Calculated properties

LaYAl<sub>2</sub>O<sub>6</sub> [#155], uniaxial ε_[11-20] = +3.6%, ε<sub>⊥</sub> = 0 by r2SCAN+D3(BJ) -> long-wavelength index of refraction (isotropic average) 2.036
ordered MoS<sub>0.5</sub>Se<sub>1.5</sub>, ultrathin sheet, +2% in-plane uniaxial strain perpendicular to the shortest lattice vector, other dimensions fixed by DFT-PBEsol -> strain energy E<sub>s</sub> 4.138 meV/atom, uniaxial stress (tension positive) 2.310 N/m
Zn<sub>4</sub>BiVO<sub>8</sub> [#12] by PBE+U -> largest local magnetic moment (spin contribution) 0.960 Bohr magnetons
lutetium orthotantalate [#115], under 4.5 GPa by PET-OMAD-S (machine-learned potential) -> volume per atom 10.7 Å³ per atom [experimental value: LuTaO4 (P2/c) at ambient pressure: volume 11.92 Å³/atom (diffraction)]
PbSnSSe [#187], under 1 GPa by rev-vdW-DF2 -> volume per atom 33.5 Å³ per atom
Sc<sub>3</sub>Y<sub>2</sub>Al<sub>3</sub>N<sub>8</sub> [#8], -2.4% equibiaxial strain in (010) by DFT (LDA) -> calculated E<sub>gap</sub> 0.70 eV
MnFePtNi [#99], -2.4% equibiaxial strain in (110) by MACE-MPA-0 (machine-learned potential) -> volume per atom 13.0 Å³ per atom
akimotoite (magnesium metasilicate) [#148] by HSE06@PBE -> calculated E<sub>g</sub>^dir 7.746 eV [experimental value: MgSiO3 (enstatite, Pbca): band gap 8.8 eV (300 K, normal-incidence specular reflectance)]
Ba<sub>3</sub>HfSn<sub>2</sub>O<sub>9</sub> [#123] by DFT-r2SCAN -> CBM effective mass 0.28 m_e
Fe4GaAlB4 [Cmmm] by DFT-PBEsol -> volume per atom 8.9 Å³ per atom
Ba2SrTi3O9 [Cmmm], -1.2% uniaxial strain along [100] by DFT-PBE -> strain energy E<sub>s</sub> 1.651 meV/atom, uniaxial normal stress (compression negative) -3.351 GPa
ordered Sn<sub>0.5</sub>Si<sub>0.5</sub>O<sub>2</sub> [#164] by DFT-r2SCAN -> CBM effective mass 0.50 m_e
NiH2O2, sheet by LDA+U -> net spin moment 0.40 μB/atom
Cd<sub>3</sub>S<sub>2</sub>Se [#164], +1.5% equibiaxial strain in (10-10) by PET-OMat-S (machine-learned potential) -> strain energy E<sub>s</sub> 3.389 meV/atom, average in-plane stress (tensile positive) 1.626 GPa
YTaO<sub>2</sub>S<sub>2</sub> [#166] by SevenNet-0 (machine-learned potential) (remark: without LO-TO splitting) -> highest Γ-point phonon frequency 600 cm-1
PbCd<sub>4</sub>S<sub>5</sub> [#12] by SevenNet-l3i5 (machine-learned potential) -> volume per atom 22.0 Å³ per atom